First-principles data

formula & space group & case & method & volume [Å³/atom] & experimental value \\
\hline
ScInN2 & R-3m & -2.4% biaxial strain in the (0001) plane & PET-OMAD-S (machine-learned potential) & 11.4 & - \\
GeFe2O4 & Fd-3m, No. 227 & - & SevenNet-l3i5 (machine-learned potential) & 11.1 & volume = 10.63 Å³/atom (diffraction) \\
HfTa2ZrSi4 & Pmm2 & - & LDA & 16.3 & - \\
TaV4N5 & R-3m, No. 166 & pressurized to 8 GPa & PET-OMat-S (machine-learned potential) & 9.0 & - \\
CaGaSnH & P3m1, No. 156 & - & PET-OMAD-S (machine-learned potential) & 19.5 & volume = 20.68 Å³/atom (diffraction) \\
La2PbSnO6 & R-3, No. 148 & - & r2SCAN+rVV10 & 15.7 & - \\
magnesium sulphide (MgS) & P3m1, No. 156 & - & r²SCAN & 22.7 & MgS (Fm-3m): volume = 17.61 Å³/atom (diffraction) \\
EuGeN2 & P3m1, No. 156 & - & PET-OMat-S (machine-learned potential) & 16.3 & - \\
Zn3Bi2 & Pn-3m, No. 224 & - & LDA & 26.1 & - \\
PtAu & P4/mmm & - & PET-OMAD-S (machine-learned potential) & 15.9 & - \\
GeSi3 & Cm & -2% biaxial strain in the (001) plane & Tersoff (force field) & 20.0 & - \\
PtPdTe2Se2 & P3m1, No. 156 & +1% axial strain in the [11-20] direction & PBEsol & 21.7 & - \\
calcium metaplumbate (CaPbO3) & Pm-3m, No. 221 & - & PET-MAD-S 1.6 (machine-learned potential) & 14.8 & - \\
ordered Mg0.5Hg0.5S & R3m, No. 160 & ε_biax = -2.4% in the (0001) plane & PBEsol & 23.3 & - \\
Ga3PAs2 & P63mc & - & PBEsol & 21.8 & - \\
RuCoSnAl & P4mm, No. 99 & ε_biax = -2% in the (001) plane & PBEsol & 13.6 & - \\
AlBi2FeO6 & R3, No. 146 & pressurized to 20 GPa & PBEsol & 9.9 & - \\
Y3InN4 & R-3m & -0.8% uniaxial strain along [0001] & r²SCAN & 14.1 & - \\
CuPt-type In0.5Ga0.5As & - & ε_biax = +4.5% in the (0001) plane & PET-OMat-S (machine-learned potential) & 28.6 & - \\
Bi2TiCoO6 & Fm-3m, No. 225 & - & SevenNet-l3i5 (machine-learned potential) & 12.3 & - \\
cubic dititanium carbide & - & ε_biax = -2% in the (001) plane & PBE & 13.2 & - \\
Pb2MgSe2Te & P-3m1 & +2.4% uniaxial strain along [0001] & vdW-DF-C09 & 28.1 & - \\
Ti5CoSb2 & I4/mcm, No. 140 & - & PET-OMAD-S (machine-learned potential) & 16.7 & - \\
Tl6NbAsSe8 & P-43m & -3% biaxial strain in the (001) plane & PBE & 31.0 & - \\
SnZnS2 & P4/mmm, No. 123 & - & LDA & 17.7 & - \\
Mg14CuMnO16 & P4/mmm, No. 123 & - & PET-OMat-S (machine-learned potential) & 9.8 & - \\
Re3P & I-42m, No. 121 & - & PET-OMat-S (machine-learned potential) & 14.2 & - \\
Sn2Si & P3m1, No. 156 & - & rSCAN & 29.7 & - \\
Sn2PbSe3 & P-3m1, No. 164 & - & PET-OMAD-S (machine-learned potential) & 27.0 & - \\
moganite (SiO2) & C2/c & - & SevenNet-l3i5 (machine-learned potential) & 13.9 & volume = 12.67 Å³/atom (298 K, diffraction) \\
GaAl2N2As & I-4m2, No. 119 & - & LDA & 13.8 & - \\
YLuSi2O7 & C2/m, No. 12 & ε_biax = -1% in the (100) plane & PBEsol & 12.6 & - \\